We ran rVV10 on PdSe2 (space group P21/c) (+1% biaxial strain in the (001) plane) (remark: without LO-TO splitting) and found that its top zone-centre optical mode is 230 cm^-1. Experiment gives unstrained PdSe2 (orthorhombic puckered pentagonal layered, Pbca) a highest zone-centre phonon of 271.5 cm⁻¹ (300 K, Raman).